Calculated properties

With DFT-PBEsol, we obtain for orthorhombic SrSn [No. 63] a bulk resistivity at room temperature of 42.2 μΩ-cm.
Calculations on rhombohedral LiLuC2O6 [No. 148] (uniaxial ε_[0001] = +2.4%, ε⊥ = 0) with DFT-PBEsol yield a lowest optical phonon frequency at Γ (imaginary shown as negative) of 88.16 1/cm, a mean high-frequency relative permittivity of 3.025, a directionally averaged long-wavelength refractive index of 1.739 and a birefringence (ne − no) of -0.235.
With DFT-PBEsol, we obtain for trigonal TiHf2O6 [No. 162] an elastic-constant Debye temperature TD of 551.4 K.
Calculations on monoclinic Sr2LaTaO6 [No. 12] with DFT-r2SCAN yield an orientationally averaged effective hole mass (harmonic average) of 3.151 m₀.
Calculations on tetragonal LaAu4 [No. 139] with DFT-r2SCAN (remark: without LO-TO splitting) yield an ω_max(Γ) of 167 1/cm.
With DFT-r2SCAN, we obtain for tetragonal barium antimonate [No. 123] (+2% isotropic strain within the (001) plane) a unit cell dimension a of 4.027 Å, a c-axis lattice parameter of 7.985 Å, a ρ_calc of 6.116 g/cm^3, an avg. NN distance rNN of 2.070 Å, a d_min(Sb–first shell) of 1.889 Å and a maximum first-shell bond length around antimony of 2.103 Å.
With DFT-r2SCAN, we obtain for triclinic BaAu2HfSe3S [No. 1] a B0 of 27 GPa.
With DFT (LDA), we obtain for Sc2Cu2GeSn [P3m1] a density of states within about 0.2 eV of the Fermi energy of 0.196 states/eV per atom.
Calculations on tetragonal BaCa4Cd [No. 123] ((001) biaxial strain, ε∥ = +3%, ε⊥ = 0) with DFT-HSE06 (remark: without LO-TO splitting) yield an ω_max(Γ) of 157 1/cm.
Calculations on rhombohedral ScInAl2N4 [No. 160] with DFT-PBEsol yield a B0 of 223 GPa.
With PBE0+SOC, we obtain for tetragonal MgIn2SnAs4 [No. 121] (under 0.5 GPa) a calculated Eg^dir of 1.392 eV.
Calculations on tetragonal Ba2RuRhGe2 [No. 115] with PET-OMat-S (machine-learned potential) yield an elastic modulus C44 of 26.58 GPa, a Hill-averaged Poisson ratio of 0.210, a polycrystalline longitudinal sound velocity of 3.590 km/s, a transverse wave speed cT in a polycrystalline solid of 2.174 km/s and an elastic-constant Debye temperature TD of 235.6 K.
Calculations on rhombohedral Cd3HgSb4As4 [No. 160] (+4.5% isotropic strain within the (0001) plane) with DFT-HSE06 (remark: doubtful) yield a strain-induced change in total energy of 21.57 meV/atom.
Calculations on orthorhombic FeMn3B2 [No. 42] (+2% isotropic strain within the (001) plane) with PET-OMat-S (machine-learned potential) (remark: without LO-TO splitting) yield an ω_max(Γ) of 587 1/cm.
Measurements on Mg0.5Zn0.5O (alloy) find a band gap of 4.5 eV (film). With GW (G0W0 from PBE), we obtain for hexagonal MgZnO2 [No. 187] a calculated band-gap energy of 3.00 eV.
Experiment gives BaC2 (I4/mmm) a highest zone-centre phonon of 1831 cm⁻¹ (powder, Raman). Calculations on BaC2 [C2/m] with vdW-DF3-opt1 (remark: without LO-TO splitting) yield an ω_max(Γ) of 1864 1/cm.
Calculations on rhombohedral In3GaPSb3 [No. 160] with DFT-r2SCAN (remark: without LO-TO splitting) yield an ω_max(Γ) of 302 1/cm.
Calculations on tetragonal TaRu3Si2 [No. 123] with DFT-r2SCAN yield a density of states within about 0.4 eV of the Fermi energy of 0.479 states/eV per atom.
With DFT-PBEsol, we obtain for monoclinic Pd10ZnHg [No. 12] a B0 of 188 GPa.
Calculations on LaIrP [I41md] with DFT-PBEsol yield a bulk resistivity at room temperature of 122.7 μΩ-cm.
Calculations on tetragonal K2FeGeTe4 [No. 121] (under uniaxial strain of -0.5% in the [001] direction) with M06-SX yield a cell volume per atom of 32.7 A^3/atom.
With DFT (LDA), we obtain for MgIn8 [I4/mmm] a cell volume per atom of 24.4 A^3/atom.
Calculations on HfPtSSe3 [P3m1] (+4.5% biaxial strain in the (0001) plane) with rVV10 yield a calculated band-gap energy of 0.15 eV.
Calculations on monoclinic SbS2 [No. 12] (-1% isotropic strain within the (001) plane) with DD-r²SCANH yield a calculated band-gap energy of 1.24 eV.